| Compound | Symmetry | Case | Theory | Volume [A^3/atom] | measured |
|---|---|---|---|---|---|
| Ag2BrI | P4/mmm | - | r2SCAN0 | 26.6 | - |
| ordered Ga0.8Al0.2As | No. 82 | (001) plane strained biaxially by +0.5% | r²SCAN | 22.9 | - |
| bismuth oxyselenide | No. 139 | +1.5% uniaxial strain parallel to [100] | LAK | 19.7 | unstrained Bi2O2Se (I4/mmm): volume = 18.49 Å³/atom (diffraction) |
| ordered As2Te1.5S1.5 | No. 8 | - | rev-vdW-DF2 | 25.0 | - |
| RuSiZr | No. 189 | +3% uniaxial strain parallel to [11-20] | MACE-MPA-0 (machine-learned potential) | 16.3 | unstrained RuSiZr (P-62m): volume = 15.78 Å³/atom (diffraction) |
| ordered Sc3Te0.5Se0.5 | No. 38 | (001) plane strained biaxially by +1% | HSE | 22.8 | - |
| Sr3ZnBi2O9 | P-3m1 | - | r²SCAN | 14.0 | - |
| Hg2MgS3 | No. 8 | Cm ordering | HSE | 24.9 | - |
| BaO6SrVZr | No. 216 | - | r²SCAN | 13.1 | - |
| MgO3Pd2 | No. 12 | - | GGA-PBEsol | 10.9 | - |
| F6LiPtRb | No. 162 | - | AM05 | 16.0 | - |
| BaIn2O6Sn | No. 148 | - | SevenNet-0 (machine-learned potential) | 17.4 | - |